When PtAg7 [#225] is calculated with r2SCAN meta-GGA, the volume is 16.9 Å³/atom.
We ran r2SCAN meta-GGA on MoTiW2Se8 [#25] and found that its density of states within about 0.4 eV of the Fermi level is 0.293 states/eV per atom.
We ran r2SCAN meta-GGA on chalcopyrite AlGaAs2 and found that its volume is 22.8 Å³/atom.
We ran PET-MAD-S 1.6 (machine-learned potential) on Sn5S2Se2Te [#160] (remark: without LO-TO splitting) and found that its highest zone-center phonon frequency is 228 cm-1.
We ran r2SCAN meta-GGA on Mn6Ga2SnSi3 [Cmmm] (remark: doubtful: it relaxed to a cell whose proportions differ from the given one's by over 8%) and found that its density of states within about 0.4 eV of the Fermi level is 0.542 states/eV per atom, its spin polarisation near the Fermi level is 4.00 %, its shear modulus (Hill average) is 50.31 GPa, its Young's modulus (Hill average) is 120.8 GPa, its highest zone-centre vibration of the computed cell is 334.2 cm⁻¹ and its largest spin moment on one atom is 3.084 μB.
We ran DFT-LDA on SnPtBa [#187] and found that its volume is 27.8 Å³/atom.
We ran GGA-PBEsol on 1T-platinum ditelluride (remark: without LO-TO splitting) and found that its highest zone-center phonon frequency is 170 cm-1.
When SrCuAs [P63/mmc] is calculated with r2SCAN meta-GGA, the bulk modulus is 64 GPa.
When VNb3Ta2AsP5 [#8] is calculated with SevenNet-0 (machine-learned potential), the volume is 16.0 Å³/atom.
We ran HSE06 hybrid DFT on rock salt cadmium(II) oxide and found that its volume is 13.0 Å³/atom. In the lab, it shows a volume of 12.94 Å³/atom (diffraction).
We ran GGA-PBEsol on La4C3 [#220] and found that its formation energy is 0.05 eV/atom.
When SnPtSeS2 [#12] is calculated with r2SCAN+rVV10, the volume is 24.6 Å³/atom.
When Sc2RuNi [P4/mmm] is calculated with vdW-DF-cx, the lowest optical phonon at the zone centre (negative if imaginary) is 153.8 cm⁻¹.
When Sn2CdMgP4 [#82] is calculated with WC (remark: doubtful: it includes the strain energy of another functional's geometry), the formation energy is -0.21 eV/atom.
We ran evGW0@r2SCAN on Ba3BPO3 [#194] and found that its calculated band gap is 2.97 eV.
We ran GAM on Ca4P2ClBr [P2/m] (remark: doubtful) and found that its mean electron effective mass is 0.56 m_e.
We ran BLYP on YAlF6 [Fm-3m] (+3% biaxial strain in the (001) plane, other dimensions held) and found that its calculated smallest direct gap is 6.943 eV.
We ran GGA-PBEsol on InPdHf4 [#10] and found that its density of states within about 0.4 eV of the Fermi level is 0.785 states/eV per atom and its highest zone-centre vibration of the computed cell is 190.7 cm⁻¹.
We ran GGA-PBEsol on ZnAgYCa [#216] and found that its formation energy is -0.29 eV/atom.
When SiAsH [#156] is calculated with PBEsol on HSE06 bands with spin–orbit coupling, the electron mobility at 300 K (mean over directions) is 313.1 cm²/(V s), the electron mobility at 300 K (in the basal plane) is 408.5 cm²/(V s) and the electron mobility at 300 K (along c) is 122.3 cm²/(V s).
We ran G0W0+BSE on MgZnO2 [Pmc21] and found that its refractive index at 589 nm with excitons is 1.839.
We ran HSE06 hybrid DFT on SnHgLi2Te4 [#121] and found that its calculated band gap is 1.24 eV.
When ZnAgPd2 [#225] is calculated with GGA-PBEsol (remark: without LO-TO splitting), the highest zone-center phonon frequency is 205 cm-1.
We ran SevenNet-l3i5 (machine-learned potential) on YAgS2 [Pmm2] and found that its lowest optical phonon at the zone centre (negative if imaginary) is 14.96 cm⁻¹.
We ran HSE06 hybrid DFT on LiKRbP [#186] and found that its elastic Debye temperature is 172.2 K.
We ran CAM-B3LYP on CuAg2C3N3SeS2 [Cm] and found that its calculated band gap is 5.86 eV.
We ran GGA-PBEsol on Zr3Sc3Ru2Pd4 [I4/mmm] (-1.6% biaxial strain in the (110) plane) and found that its volume is 17.0 Å³/atom.
When AlScN2 [#65] is calculated with HSE06+BSE, the refractive index at 589 nm with excitons is 2.403.
We ran GGA-PBEsol on Sc2InAlN4 [Cm] and found that its formation energy is -1.26 eV/atom.
When ZnCdMg2Te4 [#156] is calculated with GGA-PBEsol, the calculated smallest direct gap is 1.116 eV.
When SnPbSeS [#25] (+3% (100) biaxial strain, out-of-plane dimension fixed) is calculated with HSE06 hybrid DFT, the calculated band gap is 0.28 eV.
We ran RPA@r2SCAN on Co2Sn2Ge [P-3m1] and found that its formation energy is 0.03 eV/atom.